Calculated properties

We ran mBJ on TiGeSiO6 [P2, no. 3] (-3.6% uniaxial strain along [001]) and found that its computed band gap is 5.10 eV.

We ran Stillinger-Weber (force field) on Hg6SeSTe4 [C222, no. 21] and found that its lowest optical phonon at the zone centre (negative if imaginary) is 45.76 cm⁻¹.

When Bi2Sb2S3Te3 [R3m] is calculated with SevenNet-0+D3(BJ) (machine-learned potential), the formation energy is -0.32 eV/atom.

When BaSr2PAs [P4mm, no. 99] is calculated with PET-OMat-S+D3(BJ) (machine-learned potential), the lowest optical phonon at the zone centre (negative if imaginary) is 15.16 cm⁻¹.

When HfZrTi2S8 [Pm, no. 6] is calculated with DFT (PBE) (remark: doubtful), the hole mass (harmonic mean over directions) is 0.512 m_e.

We ran DFT (PBEsol) on ordered Sn0.5625Si0.4375 [Cm, no. 8] (+3.6% biaxial strain in the (001) plane, other dimensions held) and found that its mean distance to the nearest neighbour is 2.627 Å, its shortest distance from Si to its first shell of neighbours is 2.470 Å and its longest distance from Si to its first shell of neighbours is 2.714 Å.

When Al7P2As5 [R3m] is calculated with DFT (r2SCAN), the mean electron effective mass is 0.32 m_e.

When wurtzite GaP [P63mc, no. 186] (+1.5% biaxial strain in the (0001) plane) is calculated with r2SCAN+D3(BJ)-ATM (remark: without LO-TO splitting), the highest zone-center phonon frequency is 375 cm-1. In the lab, unstrained GaP (F-43m) shows a highest zone-centre phonon of 364.8 cm⁻¹ (far-infrared ellipsometry).